DFT results

[LDA] SrPb3 (Pm-3m) (remark: doubtful): mean Fermi speed = 5.678 10⁵ m/s
[rev-vdW-DF2] In (Im-3m) (remark: doubtful): mean Fermi speed = 14.35 10⁵ m/s
[PBE] Se (Pmc21), at a pressure of 4 GPa (remark: doubtful): mean Fermi speed = 12.48 10⁵ m/s
[LDA] NbMoIrAg (Pmm2) (remark: doubtful): mean Fermi speed = 3.740 10⁵ m/s
[MS2] BiSb (Fm-3m): mean Fermi speed = 7.525 10⁵ m/s, ΔE (vs. P2/m phase) = 9.47 meV per atom
[r²SCAN] WC (P63mc), lattice fixed to that of WN: mean Fermi speed = 3.985 10⁵ m/s
[PBEsol] CdSiSb2 (P4/mmm), lattice fixed to that of ZnSiSb2 (remark: doubtful): mean Fermi speed = 9.799 10⁵ m/s
[LAK] ZrHfN2 (P-6m2), [1-100] axis strained by +1%, remaining dimensions unchanged (remark: doubtful): mean Fermi speed = 4.604 10⁵ m/s
[WC] CaSn (Cmcm), -2% uniaxial strain along [001] (remark: doubtful): mean Fermi speed = 4.210 10⁵ m/s
[LDA] Co2FeSi (Fm-3m): mean Fermi speed = 2.078 10⁵ m/s, spin polarization ratio near the Fermi energy = -65.76 %, maximum spin magnetic moment on a single atom = 2.471 μ_B; vs experiment: ordered moment = 2.6 μB (L2_1 full Heusler, for Fe, 300 K, XMCD at L2)
[LDA] TaNbAsP (Imm2), at 2.5 GPa (remark: doubtful): mean Fermi speed = 3.311 10⁵ m/s
[PBEsol] Ti2SiGe (P2/m), [100] axis strained uniaxially by -3.6% (remark: doubtful): mean Fermi speed = 3.739 10⁵ m/s
[LDA] ScLa3 (Imm2), [010] axis strained uniaxially by +2.4%: mean Fermi speed = 1.850 10⁵ m/s
[LAK] Cu2Pt (P-3m1) (remark: doubtful): mean Fermi speed = 8.986 10⁵ m/s
[PBEsol] InBBi2 (R3m), lattice fixed to that of InBSb2 (remark: doubtful): mean Fermi speed = 5.178 10⁵ m/s
[optB88-vdW] NaSb (P63/mmc), starting from the wurtzite structure (remark: doubtful): mean Fermi speed = 3.313 10⁵ m/s